Computed values

SnAg₂BaS₄ (space group I222) was studied in HSE06, where its theoretical direct gap Eg^dir equals 1.88 eV.
Within DD-RSH-CAM with spin-orbit coupling, HgMg₂S₃ (space group Fdd2) is found to have a theoretical Eg of 3.5 eV.
MgIn₂S₄ (magnesium indium sulfide) (space group Imma) was studied in r2SCAN, where its V/N equals 22 A^3/atom. As measured, MgIn2S4 (Fd-3m) has a volume of 21.80 Å³/atom (diffraction).
the (210) TaSe₄ surface (space group P4/mcc) was studied in r2SCAN, where its electron work function equals 4.5 eV.
A neutral missing selenium atom (VSe) in In₂CdCu₂Se₅ (space group Cm) was studied in r2SCAN+rVV10, where its M_tot(with vacancy) − M_tot(pristine) equals 0.00 μB.
Within r2SCAN, the (100) Cu₄Ge surface (space group I4/m) is found to have a γ_surf of 1.4 J/m^2.
Within r2SCAN+rVV10, ilmenite-type cadmium metagermanate is found to have a V/N of 11 A^3/atom. Measurements on CdGeO3 (C2/c) find a volume of 12.98 Å³/atom (diffraction).
β-rubidium oxalate was studied in r2SCAN, where its degree of elongation of the equilibrium particle shape equals 1.052, its flatness of the Wulff polyhedron equals 1.6, its percentage of total facet area from the dominant form in the equilibrium morphology equals 47 %, its weighted surface energy of the Wulff shape equals 0.25 J/m^2, its nanoparticle formation energy (size 5 nm) equals -1.630 eV per atom and its sphericity of the equilibrium crystal shape equals 0.87.
NiAs-type SnCu was studied in r2SCAN, where its shear modulus equals 42 GPa and its elastic modulus (E) equals 108 GPa.
Co₂Ba₃O₇ (space group Ccce) was studied in r2SCAN, where its V/N equals 14 A^3/atom.
InZn₃CuS₅ (space group Cm) was studied in r2SCAN, where its V/N equals 20 A^3/atom.
the (211) zinc-blende Ge₀.₅Si₀.₅ surface (space group F4̄3m) was studied in r2SCAN+rVV10 (remark: may be polar), where its γ_surf equals 1.6 J/m^2.
Within r2SCAN, the (131) In₃Zr₂Mg surface (space group Cmmm) is found to have a γ_surf of 1.1 J/m^2.
Within QSGW with the vertex, Ca₆Si₂O (space group P2₁/c) is found to have a vertex-corrected QSGW band gap of 0.99 eV and a minimum vertical gap Eg,dir at the vertex-corrected QSGW level of 1.32 eV.
Ruddlesden-Popper Sr3Fe2O6 (space group I4/mmm) (start: r²SCAN) was studied in spin-polarised G0W0@r2SCAN (with r2SCAN+U's spin-orbit coupling added), where its r2SCAN+G0W0 band gap with SOC equals 2.76 eV, its conduction band edge spin splitting (r2SCAN+G0W0 with SOC) equals 0.00 eV and its E(lowest empty d) − E_CBM (G₀W₀/r²SCAN + SOC) equals 0.00 eV.
Within the study of adsorption in BEEF-vdW (on RPBE's structures), the (20-21) surface of TmPd6Si4 (space group P-6m2) is found to have a σ_BEEF-vdW(ΔE_ads(H)) of 0.08 eV, a σ_BEEF-vdW(ΔE_ads(O)) of 0.34 eV and a BEEF-vdW ensemble uncertainty in the adsorption energy difference between H and O of 0.34 eV.
Within r2SCAN, Tb6AuSb5 (space group C2/m) is found to have a compression modulus of 66 GPa.
Within r2SCAN, ZrCoSi (space group Pnma) is found to have a lowest antisite pair formation energy of 2.44 eV.
the (101) MoTi₂C₂ surface (space group C2/m) was studied in r2SCAN, where its electron work function equals 4.2 eV.
Within HSE06, wurtzite-kesterite silver zinc tin sulfide is found to have a magnetic moment of 0.0 μB per atom.
rock-salt yttrium monoselenide (space group Fm3̄m) (without spin polarization) was studied in r2SCAN, where its V/N equals 24 A^3/atom. Experimentally, YSe (Fm-3m) has a volume of 23.19 Å³/atom (diffraction).
C₆H₆O₈N₄F₄ (space group P2₁/c) was studied in HSE06, where its theoretical direct gap Eg^dir equals 5.88 eV.
Pt₇NiCa₈F₄₈ (space group R3̄) was studied in r2SCAN, where its V/N equals 14 A^3/atom.
Ti₅ZrC₆ (space group C2/m) was studied in r2SCAN, where its degree of elongation of the equilibrium particle shape equals 1, its flatness of the Wulff polyhedron equals 1, its percentage of total facet area from the dominant form in the equilibrium morphology equals 67 %, its weighted surface energy of the Wulff shape equals 1.724 J/m^2, its nanoparticle formation energy (size 5 nm) equals -0.768 eV per atom and its sphericity of the equilibrium crystal shape equals 0.81.